According to GLLB-SC, a sheet of Ge2SSe in Pmc21 (2 layers) has a calculated band gap of 1.9 eV. In the lab, bulk Ge2SSe (alloy, Pnma) shows a band gap of 1.38 eV (polarised absorption and photoreflectance). At the HSEsol level, CNH$_6$F in R3m shows a calculated band gap of 7.9 eV. At the DFT (PBEsol) level, a 2D form of InS in P6$_3$/mmc (2 layers thick) shows a calculated band gap of 1.3 eV. Experiment gives bulk InS (β, orthorhombic, Pnnm) a band gap of 2.07 eV (indirect). According to PBE+D3(BJ), the (11-20) surface of CuPt-ordered GaAlAs2 in R3m (8.1 Å film) has a calculated band gap of 1.2 eV. According to HSE06 hybrid DFT, the (11$\bar{2}$0) LiMgH$_3$ surface in R3c (thickness t = 7.4 Å) has a calculated band gap of 4.0 eV. At the HSE06@PBE level, In$_2$Al$_8$P$_5$Sb$_4$As in Cm shows a calculated band gap of 1.2 eV. At the r2SCAN meta-GGA level, In2Al2As3Sb in Pmm2 shows a calculated band gap of 0.9 eV. According to LDA (VWN), a 2D form of BiTeCl in P6$_3$mc (2 layers thick) has a calculated band gap of 1.0 eV. Experimentally, BiTeCl (P63mc) has a band gap of 0.77 eV (an absorption edge that doping may raise slightly, at 5 K, by infrared transmission, on thin flakes). According to r2SCAN meta-GGA, In3Ga5Al2Sb10 in Pm has a calculated band gap of 0.3 eV. According to DFT-LDA, the (100) Hf$_4$PtCd surface in C2/m (thickness t = 5.6 Å) has a calculated band gap of 0.0 eV. At the HSE06 hybrid DFT level, SnSi2Ge3 in I-4m2 shows a calculated band gap of 0.8 eV. According to HSE06 hybrid DFT, the (110) zinc-blende AlP surface in F$\bar{4}$3m (thickness t = 7.8 Å) has a calculated band gap of 2.2 eV. Experimentally, bulk AlP (F-43m) has a band gap of 2.45 eV (300 K). At the r2SCAN meta-GGA level, the (0001) t-Te surface (thickness t = 15.9 Å) shows a calculated band gap of 0.0 eV. In experiments on bulk Te (P3121), the band gap is 0.34 eV (bulk). According to DFT (PBE), the (010) surface of MgZn2SeTe2 in Imm2 (6.4 Å film) has a calculated band gap of 1.5 eV. At the r2SCAN meta-GGA level, Cs$_2$BrCl in P4/mmm shows a calculated band gap of 5.4 eV. According to HSE06 hybrid DFT, half-Heusler ScPdSb has a calculated band gap of 0.5 eV. Experiment gives it a band gap of 0.23 eV.